Calculated properties

| compound | space group | experiment | functional | volume [Å^3/atom] |
|---|---|---|---|---|
| Al2C | P-3 | - | r2SCAN | 12.6 |
| Ca3O4Sn | Pmc2_1, No. 26 | - | r2SCAN | 15.2 |
| N5Ti4Y | C2/m, No. 12 | - | r2SCAN | 10.4 |
| magnesium metagermanate | C2/m, No. 12 | MgGeO3 (C2/c): volume = 10.88 Å³/atom (293 K, diffraction) | r2SCAN | 10.8 |